First-principles data

formula & symmetry & theory & remark & formation energy per atom [eV atom⁻¹] & experimental value \\
\hline
NbTa2Mo6 & P-31m & LAK & - & -0.1 & - \\
CdTiWO$_6$ & P312 & DFT-PBEsol & - & -2.3 & - \\
PtCu3 & Pm-3m & RPA@r²SCAN & - & -0.2 & formation enthalpy -43.2 kJ/mol \\
In$_3$Al$_2$N$_2$Sb$_3$ & R3m & DFT (r2SCAN) & - & 0.0 & - \\
SbGa4As5 & R3m & vdW-DF-cx & doubtful: it includes the strain energy of another functional's geometry & -0.1 & - \\
Ti2MoGe2Si4 & C222 & DFT-PBEsol & - & -0.6 & - \\
Nb$_2$CuGe & P4/mmm & DFT (LDA) & - & -0.2 & - \\
HfNbC$_2$ & P$\bar{6}$m2 & DFT (r2SCAN) & - & -0.7 & - \\
Ti$_2$PdNi$_3$Al$_2$ & P$\bar{4}$m2 & DFT-PBEsol & - & -0.7 & - \\
Sb$_8$Te$_3$S$_9$ & Pm & rVV10 & - & -0.3 & - \\
Cd$_2$Zn$_2$S$_3$Te & R3m & DFT (LDA) & - & -0.6 & - \\
CrNi$_3$S$_4$ & P$\bar{4}$3m & MACE-MPA-0 (machine-learned potential) & - & -0.5 & - \\
CaPdRhGe$_2$ & I$\bar{4}$m2 & DFT (LDA) & - & -0.8 & - \\
BeCu$_2$SiTe$_4$ & I$\bar{4}$2m & mBEEF & doubtful: it includes the strain energy of another functional's geometry & -0.2 & - \\
LiIn$_2$NbO$_6$ & R3 & r²SCAN+D3(BJ)-ATM & doubtful: it includes the strain energy of another functional's geometry & -2.3 & - \\
TiPt$_2$Ga & P6$_3$/mmc & SevenNet-l3i5 (machine-learned potential) & - & -0.9 & - \\
ScIrGa & P$\bar{6}$m2 & LAK & - & -0.9 & - \\
Mg$_2$Zn$_3$S$_4$Se & Imm2 & DFT (r2SCAN) & - & -1.2 & - \\
ZrWGeSi3 & P4mm & DFT (r2SCAN) & - & -0.2 & - \\
LaPtNAs & P4/nmm & DFT-PBEsol & - & -0.8 & - \\
In$_4$Al$_3$Sb$_6$As & R3m & DFT (r2SCAN) & - & -0.2 & - \\
Hf$_2$Ti$_3$VIn$_2$C$_2$ & Fmmm & r²SCAN+SOC & - & -0.6 & - \\
HfTi3CN3 & Pm-3m & PET-OMAD-S (machine-learned potential) & - & -1.7 & - \\
MgTaIrZn & F$\bar{4}$3m & optB88-vdW & - & -0.4 & - \\